DFT results

Formula  Space group  Case  lab value  Method  Calculated band gap [eV]
AgCu2GaTe4  Amm2  -  -  HISS  0.00
TiAl12  Im-3  (001) face, 7.6 Å thin film  -  LDA  0.00
LaFeCN  P4/nmm  (100) face, 7.2 Å thin film  -  PBEsol+DMFT  0.00
BaGeAsP  I212121  -  -  HSE06  0.83
SrNbNO2  I4cm  -  SrNbNO2 (perovskite, I4/mcm): band gap = 1.8 eV (powder, UV-vis diffuse reflectance spectroscopy)  r2SCAN  1.74
MoP  I41md  (110) face, 4.5 Å thin film  bulk MoP (P-6m2): band gap = 0 eV (a metal, no gap)  r²SCAN+SOC  0.00
LiRuO3  P21/m  (001) surface, 14.2 Å film  -  HSE06  0.00
Ca3MgC6  Pm  -  -  HSE06  1.85
ScRhCoIn  F-43m  (110) surface, 8.8 Å film  -  PBEsol  0.00
TaPd8  I4/mmm  (100) surface, 4.1 Å film  -  HSE06  0.00
Ti2Ru5Al3  P2/m  (110) surface, 11.1 Å film  -  HSE06  0.00
Hf3S4Se2  P31m  -  -  LDA  0.73
CuGeAsS  R3m  (11-20) face, 3.8 Å thin film  -  HSE06  1.80
WO2  Fm-3m  (110) face, 8.6 Å thin film  -  r²SCAN+rVV10  0.00
RuCo3  P-6m2  -  -  PBEsol  0.00
CdSbO2Cl  P21/m  -  -  HSE06  3.42